Calculated properties

cubic Laves phase Ir2Sc, compare: structure by RPBE → RPBE equilibrium volume 17.18 Å3/atom, RPBE enthalpy of formation ΔH_f at 0 K -0.742 eV per atom; vs experiment: volume 16.53 Å³/atom (diffraction), formation enthalpy -198.9 kJ/mol (powder, direct synthesis calorimetry)
CuF3 (R-3c), compare: mixture by RPBE → RPBE equilibrium volume 13.02 Å3/atom, RPBE enthalpy of formation ΔH_f at 0 K -1.268 eV per atom, maximum local magnetic moment (RPBE) 0.86 Bohr magnetons
AlBO4Sr (P212121), compare: mixture by RPBE → RPBE equilibrium volume 12.30 Å3/atom, RPBE enthalpy of formation ΔH_f at 0 K -2.684 eV per atom
CrB-type SiZr, compare: elements by RPBE → RPBE equilibrium volume 18.00 Å3/atom, RPBE enthalpy of formation ΔH_f at 0 K -0.915 eV per atom; vs experiment: volume 17.49 Å³/atom (diffraction); SiZr (orthorhombic): formation enthalpy -35.4 kcal/mol
O6SiTeTl2 (P-31c), compare: mixture by RPBE → RPBE equilibrium volume 23.07 Å3/atom, RPBE enthalpy of formation ΔH_f at 0 K -1.320 eV per atom
Sb3Zr5 (P63/mcm), compare: elements by RPBE → RPBE equilibrium volume 23.09 Å3/atom, RPBE enthalpy of formation ΔH_f at 0 K -0.647 eV per atom, maximum local magnetic moment (RPBE) 0.00 Bohr magnetons
OS2SnTh (P4/nmm), compare: mixture by RPBE → RPBE equilibrium volume 25.17 Å3/atom, RPBE enthalpy of formation ΔH_f at 0 K -1.849 eV per atom
K2ZnF4 (Fd-3m), compare: structure by RPBE → RPBE equilibrium volume 19.78 Å3/atom, RPBE enthalpy of formation ΔH_f at 0 K -2.482 eV per atom; vs experiment: K2ZnF4 (I4/mmm): volume 15.42 Å³/atom (diffraction)
Fe4KSe4 (Amm2), compare: mixture by RPBE → RPBE equilibrium volume 25.94 Å3/atom, RPBE enthalpy of formation ΔH_f at 0 K -0.445 eV per atom, maximum local magnetic moment (RPBE) 2.95 Bohr magnetons
AlTi2W (Fm-3m), compare: structure by RPBE → RPBE equilibrium volume 16.41 Å3/atom, RPBE enthalpy of formation ΔH_f at 0 K -0.234 eV per atom
L21 MgNi2Sn, compare: unasked by RPBE → RPBE equilibrium volume 15.21 Å3/atom, RPBE enthalpy of formation ΔH_f at 0 K -0.242 eV per atom; vs experiment: volume 14.17 Å³/atom (diffraction)
TaZn3 (Pm-3m), compare: unasked by RPBE → RPBE equilibrium volume 15.56 Å3/atom, RPBE enthalpy of formation ΔH_f at 0 K -0.046 eV per atom
Li2Pt (P6/mmm), compare: elements by RPBE → RPBE equilibrium volume 14.10 Å3/atom, RPBE enthalpy of formation ΔH_f at 0 K -0.537 eV per atom; vs experiment: volume 13.46 Å³/atom (diffraction)
AsSbY2 (R-3m), compare: mixture by RPBE → RPBE equilibrium volume 27.92 Å3/atom, RPBE enthalpy of formation ΔH_f at 0 K -1.318 eV per atom
BiGaO3 (Cm), compare: mixture by RPBE → RPBE equilibrium volume 14.38 Å3/atom, RPBE enthalpy of formation ΔH_f at 0 K -1.340 eV per atom
Bi2O3 (Iba2), compare: structure by RPBE → RPBE equilibrium volume 23.09 Å3/atom, RPBE enthalpy of formation ΔH_f at 0 K -1.068 eV per atom; vs experiment: Bi2O3 (P-421c): volume 16.91 Å³/atom (diffraction); Bi2O3 (P21/c): formation enthalpy -138 kcal/mol (298 K)